{"compound": "TlCuThSe3", "space_group": "Cmcm", "method": "DFT-HSE06", "V/N [A^3/atom]": 28.1, "measured": "volume = 26.79 Å³/atom (100 K, diffraction)"}
{"compound": "PdVF₇", "space_group": "P1̄", "method": "r2SCAN+U", "V/N [A^3/atom]": 13.0}
{"compound": "Cs2RbAs7", "space_group": "P1", "method": "DFT-r2SCAN", "V/N [A^3/atom]": 39.2}
{"compound": "Cs₂Ni(PO₄)(OH)", "space_group": "Cc", "method": "DFT-r2SCAN", "V/N [A^3/atom]": 17.5}
{"compound": "KCuFe₂Se₄", "space_group": "P2", "method": "r2SCAN+rVV10", "V/N [A^3/atom]": 25.8}
{"compound": "Na₅AuO₃", "space_group": "Cccm", "method": "DFT-r2SCAN", "V/N [A^3/atom]": 14.3}
{"compound": "Zr₂AlSi", "space_group": "P2₁/m", "system": "spin-unpolarized", "method": "DFT-r2SCAN", "V/N [A^3/atom]": 18.8}
{"compound": "platinum tetrafluoride", "space_group": "Fdd2", "method": "r2SCAN+rVV10", "V/N [A^3/atom]": 12.3, "measured": "volume = 12.71 Å³/atom (293 K, diffraction)"}
{"compound": "Hf₄NiPd", "space_group": "P4/nbm", "method": "DFT-PBE", "V/N [A^3/atom]": 18.9}
{"compound": "nadorite (PbSbO₂Cl)", "method": "DFT-PBE", "V/N [A^3/atom]": 19.7, "measured": "volume = 18.69 Å³/atom (diffraction)"}
{"compound": "B2SeS", "space_group": "R-3m", "method": "r2SCAN+rVV10", "V/N [A^3/atom]": 15.0}
{"compound": "silver(I) selenide", "space_group": "Cmcm", "method": "DFT-r2SCAN", "V/N [A^3/atom]": 19.2, "measured": "Ag2Se (P212121): volume = 19.80 Å³/atom (diffraction)"}
{"compound": "CuVSe₃", "space_group": "Pnma", "method": "r2SCAN+D4", "V/N [A^3/atom]": 20.1}
{"compound": "NiAl₂GeO₆", "space_group": "R3", "method": "DFT-r2SCAN", "V/N [A^3/atom]": 9.0}
{"compound": "Cs₂CuVCl₆", "space_group": "P3̄m1", "method": "r2SCAN+U+rVV10", "V/N [A^3/atom]": 26.0}
{"compound": "Li₃Ni₂RuO₆", "space_group": "C2/m", "method": "DFT-HSE06", "V/N [A^3/atom]": 9.0}
{"compound": "La₂Fe₂Co₁₂Pt₃", "space_group": "R3m", "method": "DFT-r2SCAN", "V/N [A^3/atom]": 14.0}
{"compound": "LiBeSb", "space_group": "P6₃mc", "method": "DFT-r2SCAN", "V/N [A^3/atom]": 17.0, "measured": "volume = 16.78 Å³/atom (diffraction)"}
{"compound": "Ac₂O₂Se", "space_group": "Amm2", "method": "DFT-PBE", "V/N [A^3/atom]": 24.6}
{"compound": "Ce₃GaAlSi₄", "space_group": "Amm2", "method": "DFT-r2SCAN", "V/N [A^3/atom]": 21.3}
{"compound": "LiAgRuF₆", "space_group": "C2/c", "method": "DFT-r2SCAN", "V/N [A^3/atom]": 13.4}
{"compound": "AgOsF₆", "space_group": "P4₂/mcm", "method": "DFT-r2SCAN", "V/N [A^3/atom]": 14.3}
{"compound": "LaNi₂Sn₂", "space_group": "P2₁/m", "method": "DFT-r2SCAN", "V/N [A^3/atom]": 20.3}
{"compound": "LaMnGeF", "space_group": "P4/nmm", "method": "r2SCAN+rVV10", "V/N [A^3/atom]": 18.5}
{"compound": "Rb₂NaCoF₆", "space_group": "Fm3̄m", "method": "r2SCAN+U", "V/N [A^3/atom]": 14.8}
{"compound": "K₄Hg₃O₄", "space_group": "P4/mmm", "method": "r2SCAN+rVV10", "V/N [A^3/atom]": 22.2}
{"compound": "Cs2CuBeF6", "space_group": "R-3m", "method": "DFT-r2SCAN", "V/N [A^3/atom]": 22.0}
{"compound": "PrH2", "space_group": "Fm-3m", "method": "DFT-PBE", "V/N [A^3/atom]": 14.3, "measured": "volume = 13.99 Å³/atom (diffraction)"}
{"compound": "K₂BaSiS₄", "space_group": "I4̄2m", "method": "HSEsol", "V/N [A^3/atom]": 26.1}
{"compound": "Ba₃NiO₄", "space_group": "R3̄c", "method": "DFT-PBE", "V/N [A^3/atom]": 18.8}
{"compound": "cubic sodium sulphide", "method": "r2SCANh", "V/N [A^3/atom]": 23.0, "measured": "volume = 23.39 Å³/atom (diffraction)"}
{"compound": "RbAu(CN)₂", "space_group": "R3̄m", "method": "DFT-r2SCAN", "V/N [A^3/atom]": 26.6, "measured": "RbAu(CN)2 (C2/c): volume = 22.07 Å³/atom (diffraction)"}